Ge2SiC (space group P3m1), at 8 GPa; DFT (r2SCAN) (remark: doubtful); density of states within about 0.2 eV of the Fermi level 0.250 states/eV per atom
Na3SbS4 (space group I-43m), uniaxially strained by -2% along [111]; DFT (PBEsol); volume 22 Å³ per atom [experiment: unstrained Na3SbS4 (P-421c): volume 23.39 Å³/atom (diffraction)]
Ta5HfC6 (space group P-3m1), uniaxially strained by +2.4% along [0001]; DFT (PBEsol); mean transverse strain -0.604 %
CdTiBi2 (space group R3m); PET-OMAD-S (machine-learned potential); formation energy 0.2 eV per atom
Sn2Cu3Ni3 (space group Pm); DFT (PBEsol); volume 13 Å³ per atom
PbCdO2, sheet, under an in-plane biaxial strain of +2%; rev-vdW-DF2 (remark: doubtful); ionization potential 4.1 eV
anatase TiO2 (space group I41/amd); SevenNet-0 (machine-learned potential); bulk modulus 177 GPa [experiment: bulk modulus 183 GPa (anatase)]
VSSe (space group P3m1); PBE+D3(BJ); volume 17 Å³ per atom